{"formula": "BaSiP2O8", "sg": "C2/m", "xc": "DD-r2SCANH", "calculated band gap [eV]": 9.58}
{"formula": "MgBe7S5Se3", "sg": "P3m1", "xc": "PET-OMat-S+D3(BJ) (machine-learned potential)", "remark": "without LO-TO splitting", "highest zone-center phonon frequency [cm-1]": 653}
{"formula": "EuAg2Zn2", "sg": "I4/mmm", "case": "at the lattice parameters of CaAg2Zn2", "xc": "PBEsol", "lowest optical phonon at the zone centre (negative if imaginary) [cm⁻¹]": 91.97}
{"formula": "RbAsCl2F2", "sg": "C2", "xc": "r2SCAN", "calculated band gap [eV]": 4.79}
{"formula": "rhombohedral lanthanum ferrite", "case": "-2.4% equibiaxial strain in (0001)", "xc": "r2SCAN", "density of states within about 0.2 eV of the Fermi level [states/eV per atom]": 0.280, "spin polarisation near the Fermi level [%]": -25.27, "largest spin moment on one atom [μB]": 3.824, "energy relative to the unstrained cell [meV/atom]": 13.61, "mean in-plane stress, positive in tension [GPa]": -6.998, "expt.": "unstrained LaFeO3 (Pnma): ordered moment = 4.6 μB (for Fe)"}
{"formula": "Cd2Mg2SSe3", "sg": "P3m1", "xc": "M05-2X", "calculated band gap [eV]": 4.54}
{"formula": "ScNi5", "sg": "F-43m", "case": "+1.6% equibiaxial strain in (111)", "xc": "PBEsol", "volume [Å³/atom]": 12.1, "expt.": "unstrained ScNi5 (P6/mmm): volume = 12.34 Å³/atom (diffraction)"}
{"formula": "InGaAlN3", "sg": "P3m1", "case": "pressure: 5 GPa", "xc": "HSE06", "calculated smallest direct gap [eV]": 2.050}
{"formula": "ZrTiMo", "sg": "P3m1", "xc": "WC", "density of states within about 0.2 eV of the Fermi level [states/eV per atom]": 1.010, "mean Fermi velocity [10⁵ m/s]": 2.795}
{"formula": "CdTe (cadmium telluride)", "sg": "R3m", "xc": "PET-OMAD-S+D3(BJ) (machine-learned potential)", "volume [Å³/atom]": 33.0, "expt.": "CdTe (F-43m): volume = 34.01 Å³/atom (diffraction)"}
{"formula": "MnCoZn4", "sg": "P4/mmm", "xc": "SevenNet-l3i5 (machine-learned potential)", "remark": "doubtful: it relaxed to a cell whose proportions differ from the given one's by over 8%; without LO-TO splitting", "highest zone-center phonon frequency [cm-1]": 240}
{"formula": "Ru2Pt3", "sg": "R-3m", "case": "+2.4% equibiaxial strain in (0001)", "xc": "HSE06", "calculated band gap [eV]": 0.00}